Computed values

Cd3SSeTe (space group Imm2) (+1% biaxial strain parallel to (001)) was studied in Stillinger-Weber (force field), where its ΔE vs. the undeformed cell equals 1.404 meV atom⁻¹ and its mean biaxial stress (tension positive) equals 0.777 GPa.
Within PBE, the Pb-Sn compound PbSn (space group R-3m) (+3% biaxial strain parallel to (10-10)) is found to have a cell length a of 3.402 Å, a unit cell dimension c of 17.82 Å, a mass density of 8.823 g/cm³, an average nearest-neighbor distance of 3.402 Å, a minimum first-shell distance around Sn of 3.402 Å and a longest Sn bond length in the first coordination shell of 3.657 Å.
In experiments on AlPO4 (phase not stated) at ambient pressure, the optical gap is 8.1 eV. Within HSE06, berlinite AlPO4 (space group P3221) (at 5 GPa) is found to have a computed band gap E_g of 7.75 eV.
ordered Ge0.625Si0.375 (space group P3m1) was studied in PET-MAD-S 1.6 (machine-learned potential) (remark: without LO-TO splitting), where its highest optical phonon frequency at Γ equals 480 cm⁻¹.
Within SCAN, ZnPbSSe (space group Pmm2) (remark: doubtful: the gap is so narrow that the bands may be crossed or inverted) is found to have a computed direct gap E_g,dir of 0.513 eV.
Within PBE, scandium niobium oxide (ScNbO4) (space group Cmmm) is found to have a m_e* of 0.88 m₀.
Within PET-OMat-S+D3(BJ) (machine-learned potential), SnMoS4 (space group P-6m2) is found to have a cell volume per atom of 19.6 Å³ per atom.
Within PBE, La2Mn2N3Cl3 (space group P-6m2) is found to have a mass density of 4.423 g/cm³, an average nearest-neighbor distance of 2.303 Å, a cell length a of 3.913 Å, a unit cell dimension c of 15.17 Å and an average La-site bond length (3 nearest neighbors) of 2.424 Å.
Within PBE+D3(BJ), NbS2Cl2 (space group C2/m) (uniaxial [001] strain of -2.4%) is found to have a ΔE vs. the undeformed cell of 1.167 meV atom⁻¹ and a tension-positive uniaxial stress of -0.609 GPa.
Ni6SiTe2 (space group I4mm) was studied in PBEsol, where its cell volume per atom equals 13.8 Å³ per atom.
ordered Zr0.5Ti0.5Si (space group Pmn21) was studied in PBE, where its cell length a equals 3.727 Å, its lattice constant b equals 6.772 Å, its unit cell dimension c equals 5.183 Å, its mass density equals 4.957 g/cm³, its average nearest-neighbor distance equals 2.545 Å and its minimum first-shell distance around Si equals 2.443 Å.
Within r2SCAN+rVV10, Al2B2N3As (space group P-6m2) is found to have a formation energy of 1.25 eV/atom.
bcc Ta was studied in PBE, where its density of states within about 0.2 eV of the Fermi energy equals 1.355 states/eV per atom and its average band velocity magnitude at E_F equals 5.842 10⁵ m/s.
Within PET-MAD-S 1.6 (machine-learned potential), ordered Zn3P0.5As1.5 (space group R-3m) is found to have a cell volume per atom of 19.5 Å³ per atom.
CoAuSi2 (space group Pmn21) was studied in PW91 (remark: doubtful: it includes the strain energy of another functional's geometry), where its formation energy equals -0.09 eV/atom.
Within HSE06@PBE, B-alpha SnCsI3 is found to have a computed direct gap E_g,dir of 0.955 eV.
Within PBEsol, ordered Cd0.25Zn0.75Se (space group P-43m) is found to have an incompressibility of 61 GPa.
Within PET-OMAD-S (machine-learned potential), MoAg (space group Pmma) is found to have a cell volume per atom of 15.8 Å³ per atom.
A sheet of PtAsF was studied in PBEsol (remark: doubtful), where its conduction band minimum below the vacuum level equals 4.22 eV.
the Co-Cu compound CoCu (space group Pmmn) was studied in PBEsol, where its density of states within about 0.2 eV of the Fermi energy equals 0.875 states/eV per atom, its degree of spin polarisation around E_F equals -59.57 %, its isotropic shear modulus μ (Hill approximation) equals 79.50 GPa, its E_Hill equals 209.7 GPa, its maximum local spin moment equals 1.476 μB and its Drude ħω_p (rms average over x, y and z) equals 5.937 eV.
Experiment gives unstrained BiAgCs2Cl6 (Fm-3m) a volume of 31.43 Å³/atom (293 K, diffraction). BiAgCs2Cl6 double perovskite (-3.6% biaxial strain parallel to (111)) was studied in PBE, where its cell volume per atom equals 31.7 Å³ per atom.
Measurements on GdRu2Ge2 (I4/mmm) find a saturation moment per atom of 1.4 μB (in a saturating field, 2 K, vibrating-sample magnetometry). Within LDA, gadolinium ruthenium germanide (GdRu2Ge2) (space group I4/mmm) is found to have a net magnetic moment μ of 1.41 Bohr magnetons per atom.
AgSrSeH (space group P4/nmm) was studied in PBE (remark: without LO-TO splitting), where its highest optical phonon frequency at Γ equals 844 cm⁻¹.
Within LAK, Ru3Mo3Ge2Si (space group P-6) (remark: doubtful: it includes the strain energy of another functional's geometry) is found to have a formation energy of -0.11 eV/atom.
Within PET-OMat-S (machine-learned potential), In4Al2P3As3 (space group Pmm2) is found to have an isotropic shear modulus μ (Hill approximation) of 32.25 GPa and an E_Hill of 81.97 GPa.
bismuth titanium chromium oxide (Bi2TiCrO8) (space group I-4) was studied in PET-MAD-S 1.6 (machine-learned potential), where its isotropic shear modulus μ (Hill approximation) equals 42.05 GPa, its E_Hill equals 113.3 GPa, its VRH Poisson's ratio equals 0.347, its longitudinal wave velocity of the polycrystalline aggregate equals 5.068 km s⁻¹, its polycrystalline transverse sound velocity equals 2.452 km s⁻¹ and its Debye temperature Θ_D from the average sound velocity equals 350.9 K.
Measurements on HfO2 (phase not stated) find an electronic permittivity of 4 (from refractive index squared) and a refractive index of 1.95 (infrared). Within LDA, HfO2 (space group P42/nmc) is found to have a wavenumber of the lowest-lying optical phonon at the Brillouin zone centre (negative if imaginary) of 109.3 cm⁻¹, an average high-frequency dielectric constant of 5.170, a direction-averaged n(0) of 2.274 and a birefringence (n_e − n_o) of -0.096.
ordered Sn0.5Ge0.5O2 (space group Cmmm) (at 5 gigapascals) was studied in rigid-ion Morse (force field), where its wavenumber of the lowest-lying optical phonon at the Brillouin zone centre (negative if imaginary) equals 177.4 cm⁻¹.
Within r2SCAN, barium vanadium oxide (Ba3VO5) (space group I4/mcm) is found to have a formation energy of -2.95 eV/atom.
Within PBE+D3(BJ), anti-Ruddlesden-Popper Sr4Sb2O (space group I4/mmm) is found to have a computed band gap E_g of 0.94 eV.
ordered LiTa0.5Nb0.5O3 (space group R3) (-2.4% biaxial strain parallel to (0001)) was studied in HSE06, where its computed band gap E_g equals 5.08 eV.
Within PBEsol, the Cr-Fe-Pt-Ni compound CrFePtNi (space group Pmm2) (+0.75% biaxial strain parallel to (100)) is found to have a net magnetic moment μ of 0.00 Bohr magnetons per atom.